Task: estimate the HSE06 result for YBS3 (C2/m) (+2.25% (001) biaxial strain, out-of-plane dimension fixed) (remark: without LO-TO splitting).
Answer: maximum zone-center phonon frequency (no LO-TO splitting) 682 cm-1

Q: What does HSE06 give for Co2C (Pnnm) (under uniaxial strain of -2.4% in the [100] direction)?
A: The lowest optical phonon frequency at Γ (imaginary shown as negative) is 145.6 cm-1.

Q: What does r2SCAN give for MgZr2C (R-3m) (cell parameters taken from MgTi2C) (remark: doubtful)?
A: The free-carrier plasma energy in the ab plane is 3.649 eV.

Task: estimate the r2SCAN result for MgO (R3m).
Answer: volume per atom 11.9 Å^3/atom
Measurements on MgO (Fm-3m) find a volume of 9.34 Å³/atom (300 K, diffraction).

Task: estimate the PET-OMat-S (machine-learned potential) result for HfV3Si2C2 (P3m1).
Answer: modulus of rigidity (Hill average) 117.2 GPa, isotropic Young's modulus in the Voigt–Reuss–Hill (VRH) scheme 289.6 GPa, elastic modulus C11 297.6 GPa, elastic modulus C12 101.8 GPa, elastic modulus C13 129.6 GPa and elastic modulus C33 333.6 GPa

Task: estimate the HISS+SOC result for Co2TiSi2 (I4/mmm) (on the lattice of Co2HfSi2).
Answer: calculated band gap 0.00 eV

Task: estimate the r2SCAN result for YRuAl (P-6m2) (cell parameters taken from YRuGa).
Answer: calculated band gap 0.00 eV

Task: estimate the HSE06 result for Pd3AgCu2 (P4/mmm).
Answer: electronic DOS in a window of about ±0.2 eV centered on the Fermi energy 0.214 states/eV per atom

Q: What does PBEsol give for ordered Ba0.8Sr0.2Te (R-3m) (under uniaxial strain of +1.2% in the [0001] direction) (remark: without LO-TO splitting)?
A: The maximum zone-center phonon frequency (no LO-TO splitting) is 144 cm-1.

Q: What does r2SCAN give for Ba4Pd3PtTe4 (C2)?
A: The hole effective mass mh* harmonically averaged over directions is 0.171 m0, the modulus of rigidity (Hill average) is 24.52 GPa, the isotropic Young's modulus in the Voigt–Reuss–Hill (VRH) scheme is 64.47 GPa, the highest zone-center phonon frequency of the computed cell is 160.5 cm-1, the formation energy referenced to the I41md phases of BaPdTe and BaPtTe is 1.069 meV per atom and the Poisson's ratio νH in the Hill approximation is 0.315.

Task: estimate the HSE06 result for Ra2TeF2 (I4/mmm).
Answer: volume per atom 29.2 Å^3/atom

Task: estimate the HSE06 result for CdO (Fm-3m) (-0.75% (110) biaxial strain).
Answer: calculated band gap 0.89 eV
As measured, unstrained CdO (rock-salt, Fm-3m) has a band gap of 0.8 eV (298 K, indirect).

Task: estimate the r2SCAN result for Ag2LiAsTeSe3 (P1).
Answer: volume per atom 26.1 Å^3/atom

Task: estimate the PET-OMat-S (machine-learned potential) result for Sn4SSeTe2 (R3m) (+3.6% biaxial strain in the (11-20) plane, other dimensions held) (remark: doubtful: the cells may differ in a second way, such as a distortion that only some of them made, so their differences needn't come from the stated change).
Answer: strain energy Es 14.11 meV per atom

Task: estimate the PET-MAD-S 1.6 (machine-learned potential) result for In6N3PAs2 (P31m) (at 4 GPa).
Answer: volume per atom 20.2 Å^3/atom

Q: What does mBEEF give for ZrTiTe4 (C2/m) (+2.4% uniaxial strain along [100])?
A: The calculated band gap is 0.00 eV.